DFT results

| crystal | space group | functional | remark | result | observed |
|---|---|---|---|---|---|
| Ti3CuLa5O15 | P3c1, no. 158 | r2SCAN+U | the magnetic order is undecided | largest atomic moment 1.02 μB; magnetisation 0.08 T; lead of parallel spins over the best other order 0.0 meV per magnetic atom | - |
| NbWMn6 | P4/nmm | r²SCAN | - | largest atomic moment 3.90 μB; magnetisation 0.00 T; size of the spin polarisation at Fermi level 0.00 % | - |
| RuAlSr2O6 | Fm-3m, no. 225 | r²SCAN | - | largest atomic moment 1.48 μB; magnetisation 0.00 T | - |
| iron(II) molybdate | I4_1md, no. 109 | HSE | - | largest atomic moment 4.01 μB; magnetisation 0.00 T; lead of parallel spins over the best other order -20 meV per magnetic atom | - |
| Sc4Si3 | P2_1/c, no. 14 | r²SCAN | the magnetic order is undecided | largest atomic moment 0.15 μB; magnetisation 0.08 T; size of the spin polarisation at Fermi level 15 %; lead of parallel spins over the best other order 2 meV per magnetic atom | - |
| IrCa3O5 | Amm2, no. 38 | r²SCAN | the magnetic order is undecided | largest atomic moment 0.49 μB; magnetisation 0.05 T; size of the spin polarisation at Fermi level 33 %; lead of parallel spins over the best other order -1 meV per magnetic atom | - |
| Al6CuPd3Fe2 | P-3m1, no. 164 | GGA-PBEsol | - | largest atomic moment 0.68 μB; magnetisation 0.00 T; size of the spin polarisation at Fermi level 0.00 %; lead of parallel spins over the best other order -6 meV per magnetic atom | - |
| Al2Mn3B3 | Cmcm, no. 63 | r²SCAN | - | largest atomic moment 2.46 μB; magnetisation 0.00 T; size of the spin polarisation at Fermi level 0.00 %; lead of parallel spins over the best other order -130 meV per magnetic atom | - |
| PrCs3N2 | P-1, no. 2 | r²SCAN | 4f moments left out | largest atomic moment 0.13 μB; magnetisation 0.00 T; size of the spin polarisation at Fermi level 0.00 % | - |
| RuBiF7 | P1, no. 1 | r2SCAN+rVV10 | - | largest atomic moment 1.09 μB; magnetisation 0.00 T; lead of parallel spins over the best other order -4 meV per magnetic atom | - |
| MnCdCu3AsO6 | C2, no. 5 | r2SCAN+U | - | largest atomic moment 4.26 μB; magnetisation 0.00 T; lead of parallel spins over the best other order -1 meV per magnetic atom | - |
| MnCaGe | P-62m, no. 189 | r²SCAN | the magnetic order is undecided | largest atomic moment 4.20 μB; magnetisation 0.00 T; size of the spin polarisation at Fermi level 0.00 %; lead of parallel spins over the best other order -151.3 meV per magnetic atom | MnCaGe (P4/nmm): ordered moment 3.34 μB (powder, for Mn, neutron diffraction) |
| VSCl | I4_1md, no. 109 | r2SCAN+rVV10 | - | largest atomic moment 1.81 μB; magnetisation 0.37 T; lead of parallel spins over the best other order 19 meV per magnetic atom | - |
| ZrNiMgO4 | P2_1/c, no. 14 | r2SCAN+U | - | largest atomic moment 1.67 μB; magnetisation 0.00 T; lead of parallel spins over the best other order -64 meV per magnetic atom | - |
| RbN | C2/m, no. 12 | r²SCAN | the magnetic order is undecided | largest atomic moment 0.12 μB; magnetisation 0.00 T; size of the spin polarisation at Fermi level 0.00 %; lead of parallel spins over the best other order -1 meV per magnetic atom | - |
| Fe5Mn4 | I4/mmm, no. 139 | r²SCAN | - | largest atomic moment 3.53 μB; magnetisation 0.30 T; size of the spin polarisation at Fermi level 26 %; lead of parallel spins over the best other order -57 meV per magnetic atom | - |